compound	space group	case	expt.	functional	result
B2 VRu	Pm3̄m, no. 221	-	a = 3 Å (diffraction)	DFT-r2SCAN	lattice parameter a 2.986 Å
rhombohedral strontium gold nitride Sr₈AuN₄	R3̄m, no. 166	substitutional La impurity at the Sr site (site 1 of 2), 1/16 substitution	-	DFT-r2SCAN	lattice parameter a 7.709 Å; lattice parameter c 21.43 Å; average distance from the dopant site to its 3 nearest neighbors 2.398 Å; volume change per atom -1.183 %
CdZnSeTe	Pm	Bi substituting for Te (next to 1 Cd and 3 Zn), 1 in 8	-	DFT-r2SCAN	lattice parameter a 7.111 Å; b 4.260 Å; lattice parameter c 7.583 Å; average distance from the dopant site to its 4 nearest neighbors 2.730 Å; volume change per atom 0.411 %
hexagonal calcium bismuth antimonide Ca₃Bi₂Sb	P6₃/mcm, no. 193	-	-	DFT-r2SCAN	lattice parameter a 8.369 Å; lattice parameter c 6.754 Å; volumetric mass density 5.350 g/cm³; nearest-neighbor distance averaged over all atoms 3.232 Å; shortest nearest-neighbor distance 3.203 Å
rhombohedral intermetallic Ba₂Au₆ZnGa	R3̄m, no. 166	-	-	DFT-r2SCAN	lattice parameter a 6.875 Å; lattice parameter c 17.85 Å; volumetric mass density 10.85 g/cm³; nearest-neighbor distance averaged over all atoms 2.723 Å; shortest nearest-neighbor distance 2.522 Å
M-YTaO₄	-	substitutional Al impurity at the Ta site, 1/4 substitution	-	DFT-r2SCAN	lattice parameter a 6.992 Å; b 10.95 Å; lattice parameter c 5.051 Å; average distance from the dopant site to its 4 nearest neighbors 1.816 Å; volume change per atom -0.903 %
SiC	P3m1	S substituting for C (site 2 of 5), 1 in 20	-	DFT-r2SCAN	lattice parameter a 3.103 Å; lattice parameter c 12.72 Å; volume change per atom 2.643 %
τ-MnAl	P4/mmm	As substituting for Al, 1 in 16	-	DFT-r2SCAN	lattice parameter a 2.703 Å; lattice parameter c 3.676 Å; average distance from the dopant site to its 12 nearest neighbors 2.676 Å; volume change per atom 0.178 %
orthorhombic intermetallic Nb₂Ir₂GaBi	Fdd2, no. 43	substitutional Os impurity at the Ir site, 1/8 substitution	-	DFT-r2SCAN	lattice parameter a 8.746 Å; b 8.742 Å; lattice parameter c 12.29 Å; average distance from the dopant site to its 8 nearest neighbors 2.659 Å; volume change per atom 0.116 %
tetragonal intermetallic YZnIn₆	P4/mmm, no. 123	substitutional Sn impurity at the In site (site 1 of 2), 1/24 substitution	-	DFT-r2SCAN	lattice parameter a 6.683 Å; lattice parameter c 4.323 Å; average distance from the dopant site to its 12 nearest neighbors 3.266 Å; volume change per atom 0.130 %
W3MoSe7Te	Pm	S substituting for Se (site 5 of 7), 1 in 28	-	r²SCAN+D3(BJ)	lattice parameter a 5.748 Å; b 3.324 Å; lattice parameter c 13.24 Å; average distance from the dopant site to its 3 nearest neighbors 2.411 Å; volume change per atom -0.371 %
trigonal lanthanum indium nitride La₉In₃N₂	P3̄m1, no. 164	substitutional Pb impurity at the In site (site 2 of 2), 1/6 substitution	-	DFT-r2SCAN	lattice parameter a 7.277 Å; lattice parameter c 8.914 Å; average distance from the dopant site to its 12 nearest neighbors 3.646 Å; volume change per atom -0.113 %
trigonal ZrSn₂S₂Se₄	P3m1, no. 156	substitutional Pb impurity at the Sn site (next to 3 S and 3 Se), 1/8 substitution	-	r²SCAN+D3(BJ)	lattice parameter a 3.779 Å; lattice parameter c 18.32 Å; average distance from the dopant site to its 6 nearest neighbors 2.727 Å; volume change per atom 0.557 %
monoclinic intermetallic Pd₈Au₃	C2/m, no. 12	substitutional Li impurity at the Au site (next to 12 Pd), 1/9 substitution	-	DFT-r2SCAN	lattice parameter a 8.880 Å; b 3.935 Å; lattice parameter c 10.08 Å; average distance from the dopant site to its 12 nearest neighbors 2.750 Å; volume change per atom -0.904 %
tetragonal scandium ruthenium silicide Sc₄Ru₃Si	P4/mmm, no. 123	-	-	DFT-r2SCAN	lattice parameter a 3.261 Å; lattice parameter c 12.49 Å
Y2Pt3ZnGa4	P-4m2	-	-	DFT-r2SCAN	lattice parameter a 4.139 Å; lattice parameter c 10.69 Å
A15 Cr₃Ge	-	substitutional Cu impurity at the Ge site, 1/8 substitution	-	DFT-r2SCAN	lattice parameter a 4.539 Å; average distance from the dopant site to its 12 nearest neighbors 2.517 Å; volume change per atom -0.478 %
monoclinic intermetallic Au₃Ag₂Zn₂	C2/m, no. 12	substitutional Al impurity at the Zn site, 1/8 substitution	-	DFT-r2SCAN	lattice parameter a 8.969 Å; b 4.082 Å; lattice parameter c 6.424 Å; average distance from the dopant site to its 12 nearest neighbors 2.847 Å; volume change per atom 0.201 %
trigonal Ti₈Al₂CN₅	P3̄m1, no. 164	substitutional Zn impurity at the Al site, Zn doping level: 25%	-	DFT-r2SCAN	lattice parameter a 2.994 Å; lattice parameter c 23.37 Å; average distance from the dopant site to its 12 nearest neighbors 2.899 Å; volume change per atom -0.052 %
hexagonal NaBC	P6₃/mmc, no. 194	substitutional Sr impurity at the Na site, Sr doping level: 12.5%	-	DFT-r2SCAN	lattice parameter a 2.832 Å; lattice parameter c 8.470 Å; average distance from the dopant site to its 18 nearest neighbors 2.753 Å; volume change per atom 3.736 %
monoclinic intermetallic Mg₃Cu₈Zn	Cm, no. 8	substitutional Pt impurity at the Cu site (site 3 of 4), 1/24 substitution	-	DFT-r2SCAN	lattice parameter a 8.470 Å; b 4.917 Å; lattice parameter c 8.457 Å; average distance from the dopant site to its 6 nearest neighbors 2.540 Å; volume change per atom 0.918 %
trigonal Ti₂Si₂MoC₅	P3m1, no. 156	substitutional Pt impurity at the Ti site (site 1 of 2), 1/8 substitution	-	DFT-r2SCAN	lattice parameter a 3.178 Å; lattice parameter c 13.64 Å; average distance from the dopant site to its 4 nearest neighbors 2.043 Å; volume change per atom -0.243 %
Hf2TiS2Se4	-	Bi substituting for S in a sheet, 1 in 6	-	DFT-r2SCAN	lattice parameter a 3.678 Å; b 18.97 Å; vertical distance between the top and bottom atoms 3.684 Å; average distance from the dopant site to its 3 nearest neighbors 3.072 Å; relative change in area per atom -0.293 %
tetragonal intermetallic Sr₄Ca₃	I4/mmm, no. 139	-	-	DFT-r2SCAN	lattice parameter a 4.699 Å; lattice parameter c 31.99 Å; volumetric mass density 2.214 g/cm³; nearest-neighbor distance averaged over all atoms 3.968 Å; shortest nearest-neighbor distance 3.866 Å